compound, space group, system, observed, functional, remark, result
Zr3Ge3N8, Imm2, -, -, PET-OMat-S+D3(BJ) (machine-learned potential), -, V/N 12 Å³/atom
MgCaO2 (magnesium calcium oxide), R-3m, (11-20)-plane biaxial strain: -2%, -, DFT-PBE, -, average electron effective mass 0.36 m0
CaTi2O4 (calcium titanium oxide), Cmcm, +0.8% axial strain in the [010] direction, unstrained CaTi2O4 (Cmcm): volume = 10.87 Å³/atom (diffraction), PET-OMat-S (machine-learned potential), -, V/N 11 Å³/atom
SrMgCuP2, P3m1, -, -, DFT-PBEsol, -, V/N 20 Å³/atom
Ca1 Cu1 O1 Te1, Pmmm, -, -, SCAN, -, D(E) averaged from about 0.2 eV below to about 0.2 eV above EF 0.347 states/eV per atom; mean carrier speed at the Fermi energy 4.681 10⁵ m/s
NaPO3, R3m, -, -, rev-vdW-DF2, -, average electron effective mass 0.58 m0
ZrV3C4, R-3m, -, -, PET-MAD-S 1.6 (machine-learned potential), -, V/N 10 Å³/atom
C2 Pb1 Si1, P3m1, -, -, GW (G0W0@PBE), -, calculated minimum direct band gap 0.710 eV
Ga1 In3 Se2 Te2, P3m1, -4.5% axial strain in the [1-100] direction, -, PBE+D3(BJ), -, E_strained − E_unstrained 10.77 meV/atom; uniaxial tensile stress (negative in compression) -2.471 GPa
HfSn3O8, Pmmm, +1.5% biaxial strain in the (010) plane, -, DFT-PBEsol, -, maximum first-shell Sn–neighbour separation r_max 2.110 Å; strain along the (010) plane normal -0.612 %
CdCl2-type cobalt chloride, -, -0.8% axial strain in the [11-20] direction, unstrained CoCl2 (R-3m): volume = 21.09 Å³/atom (diffraction), vdW-DF-C09, -, V/N 18 Å³/atom
SnZrNb2O8 (tin zirconium niobium oxide), Pmm2, -, -, DFT-PBE, doubtful: it includes the strain energy of another functional's geometry, ΔHf -2.4 eV atom⁻¹
C1 N2 Nb2 Ta1, P3m1, (0001)-plane biaxial strain: +1%, -, DFT-PBEsol, -, V/N 11 Å³/atom
ordered Sn0.25Ge0.375Si0.375, Cm, -1% axial strain in the [100] direction, -, MACE-MPA-0 (machine-learned potential), -, E_strained − E_unstrained 0.765 meV/atom; uniaxial tensile stress (negative in compression) -0.995 GPa
hexagonal molybdenum disilicide, -, "+3% equibiaxial strain in (0001), other strain components zero", -, HSEsol, -, calculated energy band gap 0.6 eV
MgCd3O4, P3m1, +0.5% uniaxial strain along [0001], -, DFT (LDA), -, average strain perpendicular to the loading direction -0.228 %
InAl2As3, P3m1, -1% biaxial strain in the (0001) plane, -, revPBE+D3(BJ), -, "E_strained − E_unstrained 2.262 meV/atom; average in-plane normal stress (+ tensile, − compressive) -1.507 GPa"
InP, P63mc, on the lattice of InAs, "InP (zincblende, F-43m): Poisson's ratio = 0.369 (300 K, stress and strain within {111} plane; derived from measured elastic constants, ultrasonic wave velocity); unstrained InP (F-43m): longitudinal speed of sound = 5.13 km/s; unstrained InP (cubic, F-43m): Debye temperature = 420 K (300 K); unstrained InP (zincblende, F-43m): transverse speed of sound = 3.1 km/s (300 K)", PBE+D3(BJ), -, elastic modulus C44 24.26 GPa; Poisson's ratio (Voigt–Reuss–Hill average) 0.182; vL (polycrystal) 4.187 km s⁻¹; vt (polycrystal) 2.610 km s⁻¹; Debye temperature (elastic) 280.0 K
Hf1 Se2 Te2 V1, -, "two-dimensional crystal, at the lattice parameters of HfTaSe2Te2", -, DFT-PBEsol, -, net magnetization 0.2 Bohr magnetons per atom
fcc copper, -, -, "shear modulus = 45.5 GPa (polycrystal, 291 K, worked, oscillation method), Young's modulus = 125 GPa (annealed), C11 = 168.4 GPa (single crystal, 300 K), C12 = 121.4 GPa (single crystal, 300 K), C44 = 75.39 GPa (single crystal, 300 K)", EAM (force field), -, shear modulus (VRH average) 46.16 GPa; aggregate Young's modulus Y (VRH) 124.7 GPa; elastic modulus C11 167.4 GPa; elastic modulus C12 124.5 GPa; elastic modulus C44 76.58 GPa
scandium nitride (ScN), F-43m, at the lattice parameters of InN, unstrained ScN (Fm-3m): Debye temperature = 721 K, optB86b-vdW, -, Poisson's ratio (Voigt–Reuss–Hill average) 0.296; vL (polycrystal) 7.254 km s⁻¹; vt (polycrystal) 3.905 km s⁻¹; Debye temperature (elastic) 517.1 K
Mo3Al, Fm-3m, -, -, SevenNet-l3i5 (machine-learned potential), -, V/N 16 Å³/atom
Ga3Ge2 (gallium germanide), R-3m, -, -, optB88-vdW, -, V/N 21 Å³/atom
SrAg2Si2 (strontium silver silicide), I4/mmm, -, volume = 20.11 Å³/atom (diffraction), revPBE, -, V/N 21 Å³/atom